When W₂Ir₃Pt₃ in P6̄m2, No. 187 is calculated with GGA-PBEsol, the calculated energy band gap is 0.0 eV. We ran TM on wurtzite indium(III) arsenide (remark: doubtful: the gap is so narrow that the bands may be crossed or inverted) and found that its calculated energy band gap is 0.1 eV. As measured, InAs (wurtzite, P63mc) has a band gap of 0.48 eV (nanostructure, 10 K, polarized photocurrent spectroscopy). We ran HSE06+D3(BJ) on C₂₄H₁₆F₄I₂N₂ in P1̄, No. 2 and found that its calculated energy band gap is 4.2 eV. We ran LDA (VWN) on LaRhZn in P6̄2m, No. 189 and found that its calculated energy band gap is 0.0 eV. We ran PBEsol+SOC on Ga2NAs in R3m and found that its calculated energy band gap is 0.0 eV. When IrGa2 in Fm-3m is calculated with HSE, the calculated energy band gap is 0.0 eV. We ran HSE on Cs₂HgSe₂ in C2/m, No. 12 and found that its calculated energy band gap is 2.6 eV. In experiments on Cs2HgSe2 (Pbam), the optical gap is 2.9 eV (powder, diffuse reflectance onset). When Ca₃Co₂O₆ in R3̄c, No. 167 is calculated with HSE, the calculated energy band gap is 2.2 eV. In experiments on Ca3Co2O6 (R-3c), the band gap is 1.35 eV (film, UV-visible absorption). When ordered Al₂Sn₀.₅Si₀.₅Te in I4̄, No. 82 (in the unit cell of Al₄SnSiSe₂) is calculated with HSE, the calculated energy band gap is 1.3 eV. When CrCo₂PdN in P4/mmm, No. 123 (+2.4% uniaxial deformation along [001]) is calculated with PBEsol+SOC, the calculated energy band gap is 0.0 eV. We ran DFT-LDA on ordered Al₀.₅Ga₀.₅NbO₄ in Cm, No. 8 (+1% uniaxial deformation along [001]) and found that its calculated energy band gap is 3.5 eV. When W3MoS8 in Imm2 (-3% biaxial strain in the (010) plane) is calculated with GFN1-xTB (tight binding) (remark: doubtful: it relaxed to a cell whose proportions differ from the given one's by over 8%), the calculated energy band gap is 1.6 eV. In experiments on Mo0.25W0.75S2 (alloy, P63/mmc), the band gap is 2.27 eV (1 layer, 300 K, scanning tunnelling spectroscopy).